Simulation summary

MoWS3Se (P3m1) (under biaxial strain of +1.5% in the (0001) plane) was studied in MACE-MPA-0+D3(BJ) (machine-learned potential), where its cell volume per atom equals 19 Å³/atom.
Within DFT (PBE), Ga6P5As (Pmm2) is found to have a cell volume per atom of 21 Å³/atom.
SrAl2ZrO6 (I-42m) was studied in HSE06@PBE, where its computed Eg equals 4.7 eV.
Measurements on unstrained AgPt3 (Pm-3m) find a volume of 14.83 Å³/atom (diffraction). Within PET-OMat-S (machine-learned potential), L12 AgPt3 (Pm-3m) (under biaxial strain of +0.5% in the (110) plane) is found to have a cell volume per atom of 16 Å³/atom.
An isolated sheet of WTaTe4 (isotropic in-plane strain of -2%) was studied in DFT (PBEsol), where its average nearest-neighbor distance equals 2.729 Å, its thickness between the outermost atoms equals 3.891 Å, its shortest bond length from W to its first coordination sphere equals 2.717 Å and its largest W–ligand distance in the first coordination shell equals 2.728 Å.
RuCo2NiSi8 (R3m) (at 5 GPa) was studied in DFT (r2SCAN), where its volumetric strain equals -2.461 %.
Within DFT (LDA), RePdTe4 (P-3m1) is found to have a cell volume per atom of 24 Å³/atom.
HfZrI4Cl4 (P2) was studied in PBE0, where its computed Eg equals 3.6 eV.
ordered HgS0.5Te0.5 (P-4m2) was studied in PET-OMat-S (machine-learned potential), where its Voigt–Reuss–Hill shear modulus equals 13.19 GPa, its E_Hill equals 35.74 GPa, its C11 equals 67.15 GPa, its C12 equals 22.49 GPa, its C13 equals 35.38 GPa and its C33 equals 50.10 GPa.
Measurements on TiSrO3 (Pm-3m) find a formation enthalpy of -1684 kJ/mol (cubic). cubic TiSrO3 (Pm-3m) was studied in WC, where its E_f equals -3.4 eV per atom.
Within DFT (r2SCAN), TaTiN2 (P3m1) is found to have an a-axis lattice constant of 3.184 Å, a c of 5.722 Å, a theoretical density of 8.489 g/cm3, an average nearest-neighbor distance of 1.973 Å, a shortest bond length from Ta to its first coordination sphere of 2.017 Å and a largest Ta–ligand distance in the first coordination shell of 2.112 Å.
NiFeSi4 (R-3m) was studied in MACE-MPA-0 (machine-learned potential), where its cell volume per atom equals 13 Å³/atom.
TiGa3In2Sb6 (Pmm2) was studied in PET-OMat-S (machine-learned potential), where its cell volume per atom equals 33 Å³/atom.
Experiment gives unstrained NiAl (Pm-3m) a bulk modulus of 166 GPa. Within DFT (PBEsol), B2 NiAl (Pm-3m) (using the AlCu cell parameters) is found to have a K0 of 114 GPa.
ZrHf2O6 (Immm) (external pressure of 9 GPa) was studied in HSE06@PBE, where its computed direct gap Eg,dir equals 5.595 eV.
Hg2ZnTe3 (C2) (+1% uniaxial strain along [100]) was studied in DFT (PBEsol), where its computed direct gap Eg,dir equals 0.787 eV.